We ran MACE-MPA-0+D3(BJ) (machine-learned potential) on AlB₇N₈ in Fmm2 (remark: doubtful: it relaxed to a cell whose proportions differ from the given one's by over 8%) and found that its formation energy per atom is -1.13 eV/atom.
We ran PET-OMat-S (machine-learned potential) on ReMoW₂S₈ in P6̄m2 (remark: doubtful: it includes the strain energy of another functional's geometry) and found that its formation energy per atom is -0.69 eV/atom.
We ran PBE+D3(BJ) on CdSnO2 in P4mm and found that its formation energy per atom is -1.02 eV/atom.
In experiments on YTaO4 (M' monoclinic, P2/c), the formation enthalpy is -2067 kJ/mol (powder, 298 K, oxide melt solution calorimetry with literature oxide enthalpies). We ran PBE on yttrium orthotantalate in Cmmm (remark: doubtful: it includes the strain energy of another functional's geometry) and found that its formation energy per atom is -3.13 eV/atom.
When PbSnCs₂I₆ in P4/mmm is calculated with PBEsol, the formation energy per atom is -1.15 eV/atom.
In the lab, Hg2I2 (I4/mmm) shows a formation enthalpy of -121.3 kJ/mol, or -0.3143 eV/atom (298 K). When dimercury diiodide in P6₃mc is calculated with LDA (remark: doubtful: it includes the strain energy of another functional's geometry), the formation energy per atom is -0.18 eV/atom.
We ran revPBE on Sr2ScNbO6 in I4/m (remark: doubtful: it includes the strain energy of another functional's geometry) and found that its formation energy per atom is -2.96 eV/atom.
When SnPbNSb in P3m1 is calculated with PBE, the formation energy per atom is 0.20 eV/atom.